Simulation summary

| crystal | symmetry | system | functional | remark | result | lab value |
|---|---|---|---|---|---|---|
| La2YCu3O6 | C2/m, no. 12 | - | optB86b-vdW | doubtful: it includes the strain energy of another functional's geometry | alloy formation enthalpy from the R-3m parent compounds LaCuO2 and YCuO2 7.535 meV atom⁻¹ | - |
| CaAg2 | Imma, no. 74 | - | r2SCAN meta-GGA | - | calculated density 6.145 g/cm³; avg. NN distance rNN 2.902 angstrom; a 4.678 angstrom; b-axis length 7.283 angstrom; c 8.116 angstrom; ⟨d⟩ from the Ag site to its 4 NNs 2.776 angstrom | a = 4.68, b = 7.26, c = 8.14 Å (diffraction, on the paper's own axes) |
| MgInAlO4 | R3m, no. 160 | - | DFT (PBEsol) | without LO-TO splitting | top zone-centre optical mode 707 cm-1 | - |
| NaBaHgSb | F-43m, no. 216 | - | r2SCAN meta-GGA | - | κl,avg (300 K) 0.407 W/(m·K); orientation-averaged phonon thermal conductivity at 300 K for isotopically pure material 0.407 W/(m·K) | - |
| Ruddlesden-Popper dibarium stannate | - | - | r²SCANh+SOC | - | theoretical VBM–CBM gap 4.27 eV | - |
| MgLaPt2P2 | P-3m1, no. 164 | - | DFT (PBEsol) | - | density of states N(E) averaged over approximately EF ± 0.2 eV 0.270 states/eV per atom; shear modulus (VRH average) 35.28 GPa; Young's modulus (Voigt–Reuss–Hill average) 95.94 GPa; single-crystal elastic constant C11 243.5 GPa; single-crystal elastic constant C12 139.9 GPa; single-crystal elastic constant C13 67.10 GPa | - |
| Sc2CuGa3 | P3m1, no. 156 | - | DFT (PBEsol) | - | electrical resistivity at 300 K 20.0 micro-ohm cm | - |
| Sr3ZrAl2O9 | P-3m1 | - | DFT (PBEsol) | - | density of states N(E) averaged over approximately EF ± 0.4 eV 0.560 states/eV per atom; shear modulus (VRH average) 87.56 GPa; Young's modulus (Voigt–Reuss–Hill average) 221.8 GPa; single-crystal elastic constant C11 274.2 GPa; single-crystal elastic constant C12 100.2 GPa; single-crystal elastic constant C13 103.5 GPa | - |
| CaMgVI6 | P312, no. 149 | +2% biaxial strain in the (0001) plane | rVV10 | - | volume 36.6 Å³ per atom | - |
| Pt2Mo-type VNi2 | Immm | -2.4% biaxial strain in the (001) plane | HSE12 | - | volume 10.6 Å³ per atom | unstrained VNi2 (Immm): volume 11.57 Å³/atom (diffraction) |
| tetragonal silicon(IV) sulfide | - | - | CAM-B3LYP | - | theoretical direct gap Eg,dir 7.062 eV | - |
| TiNbRu3Ag | Amm2 | - | optB88-vdW | - | volume 15.4 Å³ per atom | - |
| Ga4NAs2P | P3m1, no. 156 | - | HSE06 hybrid DFT | - | theoretical VBM–CBM gap 0.00 eV | - |
| ZnSc2SnN4 | I-4, no. 82 | - | r2SCAN meta-GGA | - | volume 14.0 Å³ per atom | - |
| Li5NCl2 | Immm, no. 71 | - | DFT (PBEsol) | without LO-TO splitting | top zone-centre optical mode 759 cm-1 | - |
| Ra2LuBiO6 | Fm-3m, no. 225 | - | r²SCANh+SOC | - | theoretical direct gap Eg,dir 3.012 eV | - |